Computed values

compound; space group; case; lab value; method; remark; result
chalcopyrite MgSiAs2; -; (110) plane strained biaxially by -2%; unstrained MgSiAs2 (I-42d): band gap 1.83 eV; hybrid DFT (HSE06); -; computed minimum direct energy gap 1.677 eV
ScInN2; I41/amd; at 5 GPa; -; hybrid DFT (HSE06); -; computed minimum direct energy gap 2.996 eV
GaAlN2; P3m1; at 12 GPa; -; GLLB-SC; -; computed minimum direct energy gap 5.118 eV
rhombohedral KNbO3; -; (0001) plane strained biaxially by -1%; -; DFT (r2SCAN); -; computed minimum direct energy gap 3.561 eV
Sb2S2Se; R-3m; at 4.5 GPa; Sb2S2Se (alloy, Pnma): band gap 1.42 eV (film, optical transmission); r2SCAN+D3(BJ); -; computed minimum direct energy gap 0.278 eV
In2Ga4AlP7; Imm2; -; -; TASK; -; computed minimum direct energy gap 2.128 eV
Ag2HgGeS2Te2; C2; -4.5% uniaxial strain along [010], other dimensions held; -; DFT (r2SCAN); -; computed minimum direct energy gap 0.520 eV
Ba2Ag2SeTeF2; P4mm; (100) plane strained biaxially by +3%; -; DFT (r2SCAN); -; computed minimum direct energy gap 1.518 eV
InSbGeTe4; R3m; (0001) biaxial strain, ε∥ = +2%, ε⊥ = 0; -; hybrid DFT (HSE06); -; computed minimum direct energy gap 0.972 eV
Cd3HgTe4; R3m; +1.5% uniaxial strain along [1-100]; Cd0.75Hg0.25Te (alloy, F-43m): optical gap 1.15 eV (film, electrodeposited as x = 0.72, annealed at 300 C with Hg loss, optical absorption); r2SCAN-L; -; computed minimum direct energy gap 0.400 eV
CsYHgF6; P312; -; -; hybrid DFT (HSE06); -; computed minimum direct energy gap 5.426 eV
GaAl2P3; I-4m2; +1.2% uniaxial strain along [001]; -; SOGGA11-X; doubtful: the pseudopotential, basis or grid may have caused an error; computed minimum direct energy gap 4.473 eV
Ag2HgGeTe4; I-42m; -; -; hybrid DFT (HSE06); -; computed minimum direct energy gap 0.209 eV
Cd5S2Se3; R-3m; -; -; HISS+SOC; -; computed minimum direct energy gap 1.160 eV
CdSnSiO5; C2/c; -1.6% uniaxial strain along [001]; -; WC; -; computed minimum direct energy gap 2.381 eV
SeS2; C2; uniaxially strained by +1.5% along [010]; -; rev-vdW-DF2; doubtful: it relaxed to a cell whose proportions differ from the given one's by over 8%; computed minimum direct energy gap 1.550 eV
Cd2Zn3Se5; R3m; -; -; hybrid DFT (HSE06); -; computed minimum direct energy gap 1.736 eV
In3AlPAs3; R3m; +3% strain along the [1-100] axis, no transverse cell relaxation; -; r2SCAN+D4; -; computed minimum direct energy gap 0.566 eV
C5N4; R3c; at 0.5 GPa; -; r2SCAN+D3(BJ); -; computed minimum direct energy gap 6.126 eV
KNaCs2Se2; P4mm; -; -; r2SCAN0; -; "computed minimum direct energy gap 3.232 eV; median optical transition energy 6.831 eV"
CsCl-type CsI; Pm-3m; at 2 GPa; CsI (Pm-3m) at ambient pressure: band gap 6.2 eV; hybrid DFT (HSE06); -; computed minimum direct energy gap 5.075 eV
GeBiF5; C2/c; in the unit cell of SnBiF5; -; LC-ωPBE; -; computed minimum direct energy gap 9.029 eV
La2S3; R-3c; -; La2S3 (γ, Th3P4-defect structure, I-43d): optical gap 2.8 eV; hybrid DFT (HSE06); -; computed minimum direct energy gap 3.709 eV
SrHfO3; Cmcm; (010) plane strained biaxially by +3%; SrHfO3 (Pnma): band gap 6.1 eV (film, spectroscopic ellipsometry); DD-r2SCANH; -; computed minimum direct energy gap 6.396 eV